Computed values

Crystal; Symmetry; Theory; Mean atomic volume [Å³/atom]; experiment
Fe2Sr3O6; #167; r²SCAN+U; 13.4; -
Bi3Te4; #65; r²SCAN+rVV10; 35.7; -
CrSiO2; #13; r²SCAN+U; 10.7; -
cubic CsMgPO4·6H2O; -; r²SCAN; 10.1; volume 10.09 Å³/atom (295 K, diffraction)
CmAt3; #148; r²SCAN+rVV10; 46.6; -
CeTeSe; Immm; r²SCAN+rVV10; 29.4; -
FeCrY2; #160; r²SCAN; 24.3; -
TlIn2PaCl8; P2/m; r²SCAN+rVV10; 32.4; -
K2IrCl4F2; C2/m; r²SCAN; 23.3; -
PtNi3Ge2; #99; r²SCAN; 12.9; -
GaPdDy; #62; r²SCAN; 19.4; -
GaInAg2Y4; #166; r²SCAN; 24.4; -
Ta3C2; #164; r²SCAN; 12.8; -
Co8ZrSc3; #160; r²SCAN; 13.7; -
Zn2Ag2Ca; #139; r²SCAN; 20.0; -
PuBe2TlF8; #148; r²SCAN; 15.0; -
PdSbSe3; #11; r²SCAN+rVV10; 23.1; -
AlLiNa2As2; #72; r²SCAN; 20.7; -
ReRb3O5; #152; r²SCAN; 19.4; -
PtNiSr2O6; #8; r²SCAN+U; 12.2; -
SnHgI2; #160; r²SCAN+rVV10; 40.1; -
Sr2Pt4GaAs3; P-4m2; r²SCAN; 19.8; -
CuBaSb3; #63; r²SCAN+rVV10; 27.7; -
VCoNaSe3; #11; r²SCAN; 20.4; -
SnSb3Se6; #11; r²SCAN+rVV10; 27.5; -
Sn2Pd7Ba3; #166; r²SCAN; 22.2; -
BiSc2Sb; #194; r²SCAN+rVV10; 26.2; -
LiInGa2F8; P-3; r²SCAN; 14.7; -
InPt2Si2; #12; r²SCAN; 17.1; -
PbHF3; #11; r²SCAN; 12.5; -
Ta3Ti3Ge4; #38; r²SCAN; 16.1; -
Na3Zn2O4; Pnnm; r²SCAN; 12.3; -